{"formula": "K2As2SnS6", "sg": "P-3", "case": "on the lattice of Tl2As2SnS6", "experiment": "unstrained K2As2SnS6 (P-3): band gap = 1.89 eV (powder, diffuse reflectance)", "xc": "DFT-PBE", "theoretical electronic band gap [eV]": 0.94}
{"formula": "3R-TaS2", "sg": "R3m", "case": "at p = 1 GPa", "xc": "rev-vdW-DF2", "electronic density of states near the Fermi level (within about 0.2 eV) [states/eV per atom]": 0.773, "⟨v_F⟩ [10⁵ m/s]": 2.657}